Computed values

compound & space group & system & method & remark & result & experimental value \\
\hline
FeMnIn2O6 & No. 187 & Sn-for-In substitution (Sn_In), 1/6 substitution & PBE & not the ground state & lattice constant a 3.380 Å; lattice constant c 12.27 Å; mean distance from the doped site to its 6 nearest neighbours 2.132 Å; change in volume per atom 0.218 % & - \\
Cr5Te8 & No. 12 & Ti-for-Cr substitution (Ti_Cr) (7-fold site), 1/10 substitution & PET-OMat-S (machine-learned potential) & - & substitution energy -1.31 eV & - \\
Li3NaB4O8 & No. 1 & - & HSE06 & - & calculated band gap 6.69 eV & - \\
NbAs2 & No. 139 & (110) slab, 7.2 Å thick & r2SCAN & doubtful: it includes the strain energy of another functional's geometry & surface energy 0.73 J/m² & - \\
ZrHf5N6 & No. 12 & (100) slab, 13.5 Å thick & rev-vdW-DF2 & doubtful: it includes the strain energy of another functional's geometry & surface energy 1.89 J/m² & - \\
NiCuAl & I4mm & - & PBEsol & - & lattice constant a 2.904 Å; lattice constant c 8.333 Å & - \\
SnSi4C5 & R3m & - & GFN1-xTB (tight binding) & - & elastic constant C13 81.39 GPa; elastic constant C33 421.1 GPa; elastic constant C44 92.97 GPa & - \\
Al4AuPd & No. 166 & (11-20) slab, 4.2 Å thick & PBE & - & mean distance to the nearest neighbour 2.547 Å; distance between the film's outermost nuclei 2.186 Å; shortest distance between two atoms 2.496 Å & - \\
ordered As2S1.5Se1.5 & No. 8 & freestanding sheet, layer count 1 & PBE0@PBE & - & calculated smallest direct gap 2.410 eV & - \\
BiSbSeTe2 & No. 160 & - & PBE+D3(BJ) & - & volume 30.5 Å³ per atom & - \\
InAl2ScO6 & No. 146 & - & r²SCAN0 & doubtful: it includes the strain energy of another functional's geometry & energy of mixing from ScIn3O6 and ScAl3O6 in the R3 structure 11.15 meV/atom & - \\
In4GaSb5 & Imm2 & - & PBEsol & - & lattice constant a 4.566 Å; lattice constant b 22.77 Å; lattice constant c 6.421 Å; density 5.659 g/cm³; mean distance to the nearest neighbour 2.755 Å; shortest distance between two atoms 2.656 Å & - \\
ordered Sn0.5Ge0.5 & No. 166 & (0001) slab, 7.2 Å layer with hydrogen surface passivation & PBE & - & surface energy relative to the bulk and H2 molecules 0.402 J/m² & - \\
PbBrI & No. 160 & - & r²SCAN+rVV10 & - & volume 38.7 Å³ per atom & - \\
MgGeN2 & No. 160 & neutral Ge self-interstitial (Ge_i), pure-element reservoirs, 28-atom supercell & MACE-MPA-0 (machine-learned potential) & - & formation energy 3.72 eV & - \\
Ga2Te5 & No. 87 & (100) slab, 11.8 Å thick & HSE06@PBE & - & calculated band gap 1.71 eV & Ga2Te5 (I4/m): smallest direct gap = 1.36 eV (film, optical absorption corrected for scattering) \\
C15 NbCr2 & Fd-3m & neutral Nb vacancy, 24-atom cell, Cr-rich & PBE & - & formation energy 4.01 eV & - \\
SnGeSi2O8 & No. 12 & neutral Ge-on-Si antisite (Ge_Si), 36-atom supercell & PBEsol & - & mean outward shift of the defect site's first shell of neighbours 0.074 Å; largest shift of a host atom 0.088 Å & - \\
VWS4 & No. 187 & Br-for-S substitution (Br_S) (next to 3 V), 25% Br substitution & PBE & doubtful & density of states within about 0.4 eV of the Fermi level 0.117 states/eV per atom & - \\
Sn2SiGeS8 & No. 5 & - & PBEsol & - & hole mass (harmonic mean over directions) 0.808 m_e; energy of mixing from SiGe3S8 and Sn3SiS8 in the C2 structure -7.205 meV/atom & - \\
SnPbO2 & No. 160 & (11-20) slab, 7.6 Å thick & LDA & - & ionization potential 4.89 eV & - \\
Ni2LuB2C & No. 139 & (100) slab, 6.9 Å thick & LDA & - & work function 4.55 eV & - \\
IrRe3 & No. 139 & (100) slab, 3.9 Å thick & PET-MAD-S 1.6 (machine-learned potential) & - & surface energy 3.50 J/m² & - \\
rock-salt PbSe & Fm-3m & neutral Se-on-Pb antisite, 32-atom cell & PBE & - & mean outward shift of the defect site's first shell of neighbours -0.055 Å; largest shift of a host atom 0.055 Å & - \\
SnGeS3Se & No. 1 & - & PBEsol & - & volume 26.4 Å³ per atom & - \\
diamond cubic Si & Fd-3m & (001) surface, 10.9 Å film, hydrogen-capped & PBEsol & - & distance between the film's outermost nuclei other than H 9.459 Å; shortest distance between two atoms other than H 2.342 Å & - \\
NbTiCN & No. 160 & neutral C self-interstitial (C_i), 28-atom supercell & PBEsol & - & density of states within about 0.4 eV of the Fermi level 0.360 states/eV per atom & - \\
SnS2 & No. 227 & (001) slab, 5.3 Å thick & PBE0@PBE & - & ionization potential 7.05 eV & SnS2 (2H polytype, hexagonal layered, P-3m1): ionisation energy = 6.44 eV (single crystal, (001) face, 300 K, XPS valence band and secondary electron cut-off) \\
orthorhombic PtSi & Pnma & (100) surface, 11.1 Å film & PET-OMAD-S (machine-learned potential) & - & surface energy 1.64 J/m² & - \\
MoP2 & C2/m & (100) surface, 14.9 Å film & PBEsol & - & work function 4.66 eV & - \\
L10 NiFe & - & (110) slab, 5.2 Å thick & r2SCAN & - & work function 4.68 eV & - \\
ordered CdSe0.5Te0.5 & No. 160 & - & MACE-MPA-0 (machine-learned potential) & - & formation energy -0.55 eV per atom & - \\